Computed values

SCAN+rVV10 gives MgErIr4 intermetallic [F-43m, #216] a density of states N(E) averaged over approximately E_F ± 0.2 eV of 0.883 states/eV per atom, a spin polarization P close to the Fermi level of 1.05 % and a maximum atom-resolved spin moment of 3.047 μB.
HSE12s predicts that MoIr7 intermetallic [P-6m2, #187] has a mean atomic volume of 14.0 Å³ per atom.
DFT-PBEsol gives Nb5Ta intermetallic [P-62m, #189] a formation enthalpy of 0.30 eV atom⁻¹.
PBEsol+D3(BJ) predicts that a 2D slab of InSe (indium selenide) (uniaxially strained by +0.8% along a shortest lattice vector) has an energy difference ΔE with respect to the unstrained lattice of 0.204 meV/atom and a uniaxial stress as force per unit width (positive for tension) of 0.415 N/m.
mBEEF predicts that PdPt5 intermetallic [C2/m, #12] (constrained to the CoPt5 lattice) has a density of states N(E) averaged over approximately E_F ± 0.2 eV of 1.599 states/eV per atom.
CHGNet 0.3.0 (machine-learned potential) predicts that LiCoF4 (lithium cobalt fluoride) [Cmmm, #65] (remark: not the ground state) has a Voigt–Reuss–Hill shear modulus of 15.40 GPa, a Young's modulus (Voigt–Reuss–Hill average) of 39.89 GPa, a highest Γ-point phonon frequency of the simulation cell of 427.1 cm-1, an isotropic Poisson ratio (VRH) of 0.295, a polycrystalline longitudinal sound velocity of 3.893 km s⁻¹ and a polycrystalline shear wave velocity of 2.099 km s⁻¹.
r²SCAN50 gives SnBi2ZrO6 [R3] (+1.5% shear strain between [0001] and [1-100]) a calculated direct band gap of 5.480 eV.
SevenNet-0 (machine-learned potential) gives LaSc2O4 (lanthanum scandium oxide) [Cmcm, #63] a mean atomic volume of 12.9 Å³ per atom.
DFT-PBEsol gives YPd2Bi intermetallic [P4/mmm, #123] (P4/mmm-ordered, unlike-pair fraction 67%) (remark: doubtful) a density of states N(E) averaged over approximately E_F ± 0.4 eV of 0.503 states/eV per atom.
DFT-PBEsol predicts that Mg4Hg4TeSSe6 [Cm] has a mean distance between the mercury site and the 4 closest atoms of 2.657 Å.
vdW-DF3-opt1 gives CaCdCu4O6 (calcium cadmium copper oxide) [Pmm2, #25] (+1% biaxial (001) strain at constant perpendicular cell length) a density of states N(E) averaged over approximately E_F ± 0.4 eV of 0.293 states/eV per atom.
HSE06+D3 gives ScSb3Se4TeS [Pm, #6] (under 3 GPa pressure) a d_max from Sc to its first coordination shell of 2.747 Å and a ΔV/V of -8.789 %.
MACE-MPA-0 (machine-learned potential) predicts that TiMnRu2 intermetallic [P4/mmm, #123] has a Voigt–Reuss–Hill shear modulus of 115.5 GPa, a Young's modulus (Voigt–Reuss–Hill average) of 297.8 GPa, an elastic stiffness coefficient c11 of 392.7 GPa, an elastic stiffness coefficient c12 of 170.3 GPa, an elastic stiffness coefficient c13 of 157.2 GPa and an elastic stiffness coefficient c33 of 368.5 GPa.
rev-vdW-DF2 predicts that PtP (platinum phosphide) [R-3m, #166] has a calculated E_g of 0.00 eV.
GFN1-xTB (tight binding) gives RuO2 (ruthenium oxide) [C2/m, #12] (-0.5% isotropic strain within the (001) plane) an energy difference ΔE with respect to the unstrained lattice of 0.292 meV/atom and a mean biaxial stress (tension positive) of -0.989 GPa.
CHGNet 0.3.0 (machine-learned potential) predicts that AgGaTe2 (silver gallium telluride) [I-42d, #122] (under uniaxial strain of +1% in the [110] direction) (remark: doubtful: it relaxed to a cell whose proportions differ from the given one's by over 8%) has a mean atomic volume of 31.0 Å³ per atom. In the lab, unstrained AgGaTe2 (I-42d) shows a volume of 29.51 Å³/atom (diffraction).
PET-OMat-S (machine-learned potential) predicts that TiCo2Ge [P4/mmm] has a mean atomic volume of 12.7 Å³ per atom.
PBEsol+D3(BJ) gives Au5In2Sn2 [P-3m1] a mean atomic volume of 20.3 Å³ per atom.
DFT-PBEsol gives K2UBr6 [Fm-3m] a theoretical density of 4.247 g/cc, a nearest-neighbor distance averaged over all atoms of 2.977 Å, an a of 10.76 Å and a mean distance between the potassium site and the 12 closest atoms of 3.803 Å.
WC predicts that CdZn4S3Se2 [I-4m2, #119] (remark: doubtful: it includes the strain energy of another functional's geometry) has a formation enthalpy of -0.72 eV atom⁻¹.
rVV10 predicts that C6H9N5Pd [P-1] (at 8 GPa) has a calculated E_g of 2.49 eV.
TM gives Sn2Te3 (tin telluride) [R-3m, #166] a density of states N(E) averaged over approximately E_F ± 0.2 eV of 0.519 states/eV per atom.
DFT-PBEsol predicts that LaAu2Li2 [I4/mmm] has a mean atomic volume of 20.5 Å³ per atom.
DFT (r2SCAN) predicts that MnTe [P63/mmc] (+2% biaxial strain in the (0001) plane) has a magnetic moment per atom of 0.00 μB/atom.